DFT results

an ordered CaCl1.5Br0.5(11-20) slab (P-6m2, no. 187) (11.8 Å thin film) was studied in r²SCAN, where its IP equals 6.5 eV. an Ag2O3(010) slab (Fdd2, no. 43) (12.8 Å thin film) was studied in GGA-PBEsol, where its IP equals 6.6 eV. Within LDA, a 2H delafossite CuGaO2(10-10) slab (12.7 Å thin film) is found to have an IP of 5.3 eV. an alpha-MgH2(001) slab (12.0 Å thin film) was studied in rev-vdW-DF2, where its IP equals 5.6 eV. A sheet of HfPtSe3Te (Pm) (2 layers) was studied in r2SCAN+rVV10 (remark: doubtful), where its IP equals 4.7 eV. Experimentally, GaTe (C2/m) has an ionisation energy of 4.95 eV. Within LDA, a 2D sheet of monoclinic GaTe (number of layers: 2) is found to have an IP of 5.0 eV. Within GGA-PBEsol, an ordered In0.5Al0.5N(11-20) slab (P3m1, no. 156) (8.3 Å thin film) is found to have an IP of 5.4 eV. a trirutile-type MgTa2O6(001) slab (9.3 Å thin film) was studied in GGA-PBE, where its IP equals 7.6 eV. Within PBE+D3(BJ), an ordered Cd0.5Zn0.5S(11-20) slab (R3m, no. 160) (8.0 Å thin film) is found to have an IP of 6.0 eV. The (11-20) surface of InGaAlAs3 (P3m1) (8.2 Å film) was studied in GGA-PBE, where its IP equals 5.0 eV. Within GGA-PBEsol, a theta-Al2O3(001) slab (16.4 Å thin film) is found to have an IP of 6.6 eV. Within LDA, an ordered Sc0.6Ga0.4N(110) slab (I4/mmm, no. 139) (4.4 Å thin film) is found to have an IP of 4.2 eV. Within HSE, a sheet of alpha-MgCl2 (R-3m) (1 layer) is found to have an IP of 9.2 eV. As measured, GaS (P63/mmc) has an ionisation energy of 6.5 eV. A 2D sheet of GaS (R-3m, no. 166) (number of layers: 3) was studied in r2SCAN+rVV10, where its IP equals 6.0 eV. Within r²SCAN, a 2D sheet of ordered GaTe0.5Se0.5 (Cm, no. 8) (1-layer slab) (remark: doubtful) is found to have an IP of 5.6 eV. an ordered PbS0.5Se0.25Te0.25(11-20) slab (R3m, no. 160) (4.4 Å thin film) was studied in GGA-PBE, where its IP equals 4.8 eV. In the lab, TiO2 (P42/mnm) shows an ionisation energy of 8.2 eV ((110) face). a rutile TiO2(100) slab (9.3 Å thin film) was studied in GGA-PBE, where its IP equals 7.7 eV. Experiment gives SiO2 (amorphous) an ionisation energy of 9.4 eV. a rutile-type SiO2(110) slab (14.8 Å thin film) was studied in r²SCAN, where its IP equals 8.2 eV. Within HSEsol, a neutral sulfur-on-selenium antisite (S(Se)) in a sheet of WSSe (calculated in a cell of 36 atoms) (remark: doubtful) is found to have an IP of 6.2 eV. Within PBE+D3(BJ), a 2D sheet of Sb2Te3 (Pnma, no. 62) (number of layers: 2) is found to have an IP of 4.6 eV. an ordered Cd0.5Zn0.5O(11-20) slab (R3m, no. 160) (6.9 Å thin film) was studied in SCAN, where its IP equals 5.9 eV. a K4BePAs(11-20) slab (R3m, no. 160) (8.5 Å thin film) was studied in RPBE+D3, where its IP equals 2.6 eV. The (001) surface of Ge (P43212) (3.6 Å film, hydrogen-capped) was studied in HSE06@PBE, where its IP equals 6.2 eV. The (11-20) surface of SrFCl (P63/mmc) (4.1 Å film) was studied in PBE+D3, where its IP equals 7.3 eV.